DFT results

Formula & Symmetry & System & Method & Remark & Result & lab value \\
\hline
Zr₂NiAuIn & Cmmm, orthorhombic & +2.4% shear strain between [001] and [010] & DFT-PBE & - & density of states within about 0.2 eV of the Fermi level 0.588 states/eV per atom & - \\
CaSi2 & I41/amd & - & DFT-r2SCAN & - & density of states within about 0.2 eV of the Fermi level 0.240 states/eV per atom & - \\
WMo & P2₁/m, monoclinic & - & DFT (LDA) & - & formation energy 0.0 eV/atom & - \\
CdZnIn₄O₈ & F4̄3m, cubic & -1% biaxial strain in the (110) plane & DFT-PBEsol & - & volume 13 Å³/atom & - \\
BaAg₂Ga & R3̄m, rhombohedral & - & DFT-PBEsol & - & density of states within about 0.2 eV of the Fermi level 0.549 states/eV per atom & - \\
Pd₆GeSi₂ & P6̄, hexagonal & at 9 GPa & DFT-PBEsol & - & change in volume -4.152 % & - \\
NaKTaNbO6 & R3 & - & PBE0 & - & computed smallest direct gap 4.405 eV & - \\
TiAl2 & Cmmm & +2.4% uniaxial strain along [100] & PW91 & - & density of states within about 0.2 eV of the Fermi level 0.475 states/eV per atom & - \\
Sc₂InN₃ & P3̄m1, trigonal & - & DFT-PBE & - & computed smallest direct gap 2.123 eV & - \\
GeSi₇C₈ & P3m1, trigonal & - & DFT-PBE & - & density 3.542 g/cm³; mean distance to the nearest neighbour 1.900 Å; lattice constant a 3.115 Å; lattice constant c 20.38 Å; mean distance from the Ge site to its 4 nearest neighbours 1.952 Å & - \\
Ca₂SbTaO₆ & I4/m, tetragonal & - & DFT-PBEsol & doubtful: it includes the strain energy of another functional's geometry & formation energy -2.5 eV/atom & - \\
In₂AlPAs₂ & Cm, monoclinic & at 4 GPa & DFT-PBE & - & hole mass (harmonic mean over directions) 0.141 m_e & - \\
cubic CaTiO₃ & Pm3̄m, cubic & - & DFT-PBE & without LO-TO splitting & highest zone-center phonon frequency 558 cm-1 & - \\
NiCu & Pmmn, orthorhombic & - & DFT-PBE & - & net magnetic moment 0.1 μB/atom & - \\
YCu & Pm3̄m, cubic & at 3 GPa & SevenNet-0 (machine-learned potential) & - & volume 20 Å³/atom & - \\
Ta₂O₅ & Pmm2, orthorhombic & +3% uniaxial strain along [010] & PET-MAD-S 1.6 (machine-learned potential) & doubtful & volume 13 Å³/atom & unstrained Ta2O5 (Pmmm): volume 12.73 Å³/atom (diffraction) \\